Calculated properties

Task: estimate the HSE06@PBE result for a (11-20) slab of ordered Mg0.5Zn0.5Se (No. 156) (t_film = 4.1 Å).
Answer: calculated smallest direct gap 3.670 eV

Experiment gives bulk W0.5Mo0.5Se2 (alloy, P63/mmc) a smallest direct gap of 1.6 eV (80 K, reflectance).
Task: estimate the LDA result for a sheet of ordered W0.5Mo0.5Se2 (No. 51) (2 ML).
Answer: calculated smallest direct gap 1.290 eV